{"formula": "CdO₂Zn", "sg": "Pmc2₁", "case": "ε_[001] = +2%, uniaxial", "xc": "RPBE", "computed electronic band gap [eV]": 0.15}
{"formula": "Br₂CdH₂K₂", "sg": "P4/mmm", "xc": "HSE03", "computed electronic band gap [eV]": 1.16}
{"formula": "S₅Se₃Zn₈", "sg": "P3m1", "case": "biaxial ε∥ = +3%, (0001) plane", "xc": "PBEsol+D3(BJ)", "computed electronic band gap [eV]": 1.33}
{"formula": "AlAs₃In₆P₄", "sg": "R3m", "case": "ε_[0001] = -0.5%, uniaxial", "xc": "PBEsol", "computed electronic band gap [eV]": 0.20}
{"formula": "α-GeTe", "sg": "R3m", "xc": "SCAN", "computed electronic band gap [eV]": 0.39, "experiment": "optical gap 0.5 eV"}
{"formula": "BaO₅Ti₂", "sg": "C2", "xc": "PBE0", "computed electronic band gap [eV]": 4.32, "experiment": "optical gap 3.4 eV (roughly, at an unstated temperature, from the optical absorption edge, on a single crystal)"}
{"formula": "N₂O₃Zr₃", "sg": "Cmcm", "case": "ε_[001] = +0.5%, uniaxial", "xc": "PBE", "remark": "doubtful: the k-points may have missed a band edge, or a crossing of bands", "computed electronic band gap [eV]": 2.85}
{"formula": "cubic BaSi2", "sg": "P4132", "xc": "HSE06+D3(BJ)", "computed electronic band gap [eV]": 0.39, "experiment": "BaSi2 (Pnma): band gap 1.24 eV (diffuse reflectance)"}
{"formula": "GeIn2Te4", "case": "sheet", "xc": "PBEsol", "computed electronic band gap [eV]": 0.00}
{"formula": "AlP₃Sc₂", "sg": "P6̄m2", "xc": "r2SCAN", "computed electronic band gap [eV]": 0.00}
{"formula": "AlInO₃", "sg": "R3̄c", "xc": "r2SCAN", "computed electronic band gap [eV]": 2.58}
{"formula": "AsGaInP", "sg": "P3m1", "case": "biaxial ε∥ = +1%, (0001) plane", "xc": "PBE", "computed electronic band gap [eV]": 0.00}
{"formula": "S₄SnV", "sg": "Imma", "xc": "HSE06", "computed electronic band gap [eV]": 0.00}
{"formula": "In₂SSe", "sg": "P6̄m2", "xc": "GW (G0W0@PBE)", "computed electronic band gap [eV]": 1.14}
{"formula": "Ba₃O₉Sn₂Ti", "sg": "P4/mmm", "xc": "r2SCAN", "computed electronic band gap [eV]": 2.15}
{"formula": "AlBa₂O₆Ta", "sg": "P4/mmm", "case": "+2% (001) biaxial strain, out-of-plane dimension fixed", "xc": "HSE06@PBE", "computed electronic band gap [eV]": 2.76}
{"formula": "Li₆O₆Te", "sg": "R3̄", "case": "+3.6% (0001) biaxial strain, out-of-plane dimension fixed", "xc": "PBE", "computed electronic band gap [eV]": 2.87}
{"formula": "NaLiTaNbO6", "sg": "R3", "xc": "HSE06@PBE", "computed electronic band gap [eV]": 5.10}
{"formula": "CrH₂InO₄", "sg": "Pm", "xc": "PBE", "computed electronic band gap [eV]": 1.37}
{"formula": "FeMnNi₄Pt₂", "sg": "C2/m", "case": "ε_[001] = +1.5%, uniaxial", "xc": "RPBE", "computed electronic band gap [eV]": 0.00}
{"formula": "HfO₈Ti₂Zr", "sg": "P2", "case": "+1.5% strain along [010], no Poisson relaxation", "xc": "mBJ", "computed electronic band gap [eV]": 3.98}
{"formula": "Bi₂GeTe₄", "case": "sheet, uniaxial ε = -1% along the shortest lattice translation", "xc": "PBE0@PBE", "computed electronic band gap [eV]": 1.36}
{"formula": "Al₂C₂Ti₃Y₃", "sg": "P4mm", "case": "biaxial ε∥ = +3%, (100) plane", "xc": "PBE", "computed electronic band gap [eV]": 0.00}
{"formula": "AlIn₂N₄Sc", "sg": "Cm", "xc": "r2SCAN", "computed electronic band gap [eV]": 1.58}
{"formula": "Al₃O₇Ta", "sg": "C222₁", "xc": "HSE06", "computed electronic band gap [eV]": 4.45}
{"formula": "Fe₅Ni₃Pt₂", "sg": "P2/m", "case": "under 8 GPa pressure", "xc": "PBE", "computed electronic band gap [eV]": 0.00}
{"formula": "Ca₂HfO₆Zr", "sg": "P4/mmm", "xc": "PBE", "computed electronic band gap [eV]": 3.44}
{"formula": "Hf₄Si₆Ta₅Zr", "sg": "P3", "case": "biaxial ε∥ = +3.6%, (0001) plane", "xc": "PBEsol", "computed electronic band gap [eV]": 0.00}
{"formula": "PbTiN2", "sg": "P4/nmm", "case": "-3.6% biaxial strain in the (100) plane, other dimensions held", "xc": "PBEsol", "computed electronic band gap [eV]": 0.00}
{"formula": "Fe4SeTe3", "sg": "P4mm", "xc": "r²SCAN+rVV10", "computed electronic band gap [eV]": 0.00}
{"formula": "antiperovskite InNNi₃", "xc": "PBE", "computed electronic band gap [eV]": 0.00}
{"formula": "Al₃BN₆Sc₂", "sg": "Cm", "xc": "LDA", "computed electronic band gap [eV]": 2.81}